At the DFT-HSE06 level, the potassium beryllium phosphide K4BeP2 [No. 166] shows a calculated bandgap of 1.80 eV. According to DFT-PBEsol, ZrSiC2 [Cm] has a cell volume per atom of 12.1 Å³ per atom. According to DFT-HSE06, BaCu2HfSe4 [I222] has a calculated bandgap of 2.16 eV. At the DFT-PBEsol level, intermetallic SrCuGa3 [No. 107] shows an in-plane ρλ product of 10.65 10⁻¹⁶ Ω m², a ρλ along the c-axis of 14.87 10⁻¹⁶ Ω m², a Hill-averaged Poisson ratio of 0.267, a polycrystalline P-wave velocity of 4.285 km s⁻¹, a shear sound speed (polycrystalline) of 2.417 km s⁻¹ and a Debye characteristic temperature from elastic data of 299.1 K. At the r²SCAN+SOC level, the niobium gold boride Nb2AuB2 [No. 65] shows a cell volume per atom of 12.7 Å³ per atom. At the DFT-HSE06 level, intermetallic MnNbPt2 [No. 123] shows a density of states N(E) averaged over approximately EF ± 0.2 eV of 0.348 states/eV per atom, a spin polarisation in the vicinity of the Fermi level of -28.66 %, a Hill-averaged shear modulus GH of 91.97 GPa, an aggregate Young's modulus Y (VRH) of 237.6 GPa, an elastic stiffness coefficient c11 of 245.5 GPa and an elastic stiffness coefficient c12 of 141.5 GPa. At the vdW-DF2 level, intermetallic LaZr2Ir2 [No. 139] shows a ΔHf of -0.91 eV atom⁻¹. At the DFT-PBEsol level, ZrTiN2 [P-3m1] shows a cell volume per atom of 10.6 Å³ per atom. At the DFT-r2SCAN level, the magnesium mercury oxide Mg2HgO3 [No. 131] shows a ΔHf of -1.86 eV atom⁻¹. According to DFT-PBEsol, monoclinic Ga2S3 ((001) biaxial strain, ε = +1.2%) has a lowest zone-center optical phonon frequency (negative if imaginary) of 68.25 cm^-1, a mean clamped-ion dielectric constant of 6.176 and a direction-averaged n(0) of 2.485. As measured, unstrained Ga2S3 (γ, F-43m) has an electronic permittivity of 5.8 (298 K, infrared reflectivity). According to DFT-HSE06, the rhenium boride ReB2 [No. 166] has a cell volume per atom of 8.8 Å³ per atom. When ReB2 (P63/mmc) is measured, the volume is 9.08 Å³/atom (diffraction). At the r²SCAN+D3(BJ) level, Hf2 S1 Se5 Zr1 [No. 156] shows a calculated bandgap of 0.66 eV. At the SevenNet-l3i5 (machine-learned potential) level, Ca6MgCd3InGa [I4mm] shows a cell volume per atom of 28.5 Å³ per atom. According to PET-OMAD-S+D3(BJ) (machine-learned potential), Bi2 O5 Si1 [No. 36] (uniaxial [100] strain of -3%) has a cell volume per atom of 13.3 Å³ per atom. According to PET-OMat-S+D3(BJ) (machine-learned potential), N2 Si1 Sr1 [No. 122] has an elastic stiffness coefficient c44 of 92.26 GPa, a Hill-averaged Poisson ratio of 0.270, a polycrystalline P-wave velocity of 7.208 km s⁻¹, a shear sound speed (polycrystalline) of 4.046 km s⁻¹ and a Debye characteristic temperature from elastic data of 568.7 K. At the DFT-r2SCAN level, Zn4SSe3 [P3m1] (-1.5% biaxial strain in the (0001) plane) shows a lowest zone-center optical phonon frequency (negative if imaginary) of 44.26 cm^-1, a mean clamped-ion dielectric constant of 6.075 and a direction-averaged n(0) of 2.465. According to r²SCAN+rVV10, Bi2 Pb2 S1 Te4 [No. 160] has a cell volume per atom of 33.6 Å³ per atom. According to DFT-PBEsol, MnSnF6 [Fm-3m] (remark: not the ground state) has a net magnetic moment μ of 0.62 μ_B/atom. At the rVV10 level, Si4 Ta3 Te4 Zr1 [No. 107] ((001) biaxial strain, ε = -1.2%) shows a density of states N(E) averaged over approximately EF ± 0.4 eV of 0.392 states/eV per atom, a total energy per atom referenced to zero strain of 4.065 meV/atom and an average in-plane normal stress (+ tensile, − compressive) of -2.411 GPa. At the DFT-HSE06 level, intermetallic HfZrMoCu [No. 99] shows a cell volume per atom of 18.0 Å³ per atom. At the DFT-r2SCAN level, ordered ZnSe0.2Te0.8 [No. 44] shows a conduction-band effective mass of 0.12 m_0. At the r²SCAN+D3(BJ) level, InGa3Te2Se2 [R3m] (+0.5% biaxial strain in the (0001) plane) shows a calculated lowest direct bandgap of 0.512 eV. According to DFT-r2SCAN, ordered AlP0.5Sb0.5 [No. 115] ((110) in-plane biaxial strain of +2%, no out-of-plane cell relaxation) has a total energy per atom referenced to zero strain of 9.388 meV/atom and an average in-plane normal stress (+ tensile, − compressive) of 2.928 GPa. At the WC level, Pd1 Se1 Te1 [No. 156] shows a cell volume per atom of 21.4 Å³ per atom. At the DFT-r2SCAN level, the cobalt boride CoB [No. 187] shows a lowest zone-center optical phonon frequency (negative if imaginary) of 535.9 cm^-1. At the DFT-PBEsol level, intermetallic NbW3 [No. 71] shows a Hill-averaged Poisson ratio of 0.304, a polycrystalline P-wave velocity of 5.246 km s⁻¹, a shear sound speed (polycrystalline) of 2.785 km s⁻¹ and a Debye characteristic temperature from elastic data of 367.3 K. At the PBEsol+D3 level, rock-salt SrO [Fm-3m] (+2.4% biaxial strain in the (110) plane) shows a cell volume per atom of 17.2 Å³ per atom. In experiments on unstrained SrO (Fm-3m), the volume is 17.19 Å³/atom (298 K, diffraction). At the SCAN level, the titanium tantalum oxide TiTaO4 [No. 109] shows a highest spin moment of any atom of 0.804 Bohr magnetons. According to DFT-r2SCAN, LiNa2BiBr6 [R3] (remark: without LO-TO splitting) has a top zone-centre optical mode of 219 cm^-1. At the DFT-PBEsol level, Ge1 Li2 Pb1 S3 Se1 [No. 8] ((010) biaxial strain, ε = -1%) shows a cell volume per atom of 20.7 Å³ per atom. According to DFT-PBEsol, ordered CdSe0.4Te0.6 [No. 160] (remark: without LO-TO splitting) has a top zone-centre optical mode of 186 cm^-1. According to PET-OMAD-S (machine-learned potential), Cd1 In4 P4 S1 [No. 160] has a bulk modulus B0 of 62 GPa.